{"compound": "hexagonal Ir5Ce", "space_group": "P6/mmm, No. 191", "system": "at 10 gigapascals", "experiment": "Ir5Ce (P6/mmm) at ambient pressure: volume = 17.43 Å³/atom (diffraction)", "method": "PBEsol", "V/N [Å3/atom]": 16.5}
{"compound": "monoclinic Ti2Zr3Pb5O15", "space_group": "Cm, No. 8", "method": "PBEsol", "smallest first-neighbour distance of lead [Å]": 2.385, "distance from Pb to its farthest first-shell neighbor [Å]": 2.929}
{"compound": "GeBiSbTe4", "system": "sheet", "method": "PBE", "remark": "doubtful", "ionization potential [eV]": 5.20}
{"compound": "monoclinic W2LiNaO4", "space_group": "C2/m, No. 12", "system": "+4.5% [010] uniaxial strain", "method": "PET-OMat-S (machine-learned potential)", "remark": "doubtful: it relaxed to a cell whose proportions differ from the given one's by over 8%", "strain energy E_s [meV atom⁻¹]": 2.678, "uniaxial stress (tension positive) [GPa]": 0.640}